[HSEsol+SOC] orthorhombic TaCo (space group Pmma, orthorhombic), keeping the TaIr lattice: theoretical band gap = 0.0 eV
[LDA] hexagonal Ti4SnC2Se (space group P-6m2, hexagonal), at 20 gigapascals: density of states within about 0.2 eV of the Fermi level = 0.392 states/eV per atom
[TPSS] MoAg (space group Pm-3m): density of states within about 0.2 eV of the Fermi level = 1.339 states/eV per atom, mean Fermi velocity = 4.084 10⁵ m/s
[N12] monoclinic Ni2VPO7 (space group Cm, monoclinic), all spins aligned parallel (remark: doubtful: the cell isn't fully relaxed): magnetic moment = 0.4 μB per atom
[EAM (force field)] cubic TiTa2Mo (space group Pm-3m, cubic): transverse speed of sound in a polycrystal = 2.329 km/s, elastic Debye temperature = 300.9 K
[PET-OMat-S (machine-learned potential)] tetragonal Sn2CdZnSe4 (space group I-42m, tetragonal): formation energy = -0.4 eV per atom
[r2SCAN] tetragonal CeS2 (space group P4/nmm, tetragonal): volume = 21 Å³ per atom; vs observed: CeS2 (Pnma): volume = 22.42 Å³/atom (diffraction)
[HSE06] Ni3Sn (space group Fm-3m): theoretical band gap = 0.0 eV; vs observed: Ni3Sn (P63/mmc): band gap = 0 eV (metallic, no gap)
[mBEEF] A15 V3Pd (space group Pm-3n, cubic), uniaxially strained by +1.5% along [111], zero transverse strain: density of states within about 0.2 eV of the Fermi level = 1.501 states/eV per atom
[DSH] CdNb2O6 (space group C2/m), -3.6% biaxial strain in the (001) plane: theoretical band gap = 6.0 eV
[HSE03] orthorhombic YFeC2 (space group Amm2, orthorhombic): density of states within about 0.2 eV of the Fermi level = 0.218 states/eV per atom, spin polarisation near the Fermi level = -13.38 %, largest spin moment on one atom = 2.084 μB
[HISS] Ta4CoNi3Si4 (space group Pmm2): volume = 15 Å³ per atom
[r²SCAN+SOC] orthorhombic Lu3Si7 (space group Cmmm, orthorhombic): formation energy = -0.4 eV per atom
[SCAN] tetragonal NaCu2VS4 (space group P-42m, tetragonal): volume = 24 Å³ per atom
[r2SCAN] A-type Y2O3 (space group P-3m1, trigonal), under uniaxial strain of -1% in the [11-20] direction: electron effective mass = 0.80 electron masses
[PBEsol] tetragonal V4GaB (space group P4/mcc, tetragonal): formation energy = -0.3 eV per atom